{"formula": "rock-salt SrO", "case": "at a pressure of 3 GPa", "xc": "GW (G₀W₀@PBE)", "calculated energy band gap [eV]": 4.92, "measured": "SrO (Fm-3m) at ambient pressure: band gap = 5.7 eV"}
{"formula": "anatase TiO₂", "xc": "DFT (LDA)", "average volume per atom [Å³ per atom]": 11.0, "measured": "volume = 11.17 Å³/atom (diffraction)"}
{"formula": "NbZr₂TiN₄", "sg": "P4/mmm", "xc": "DFT-PBEsol", "remark": "without LO-TO splitting", "top zone-centre optical mode [cm-1]": 559}
{"formula": "A15 V₃Ir", "xc": "CHGNet 0.3.0 (machine-learned potential)", "remark": "without LO-TO splitting", "top zone-centre optical mode [cm-1]": 161}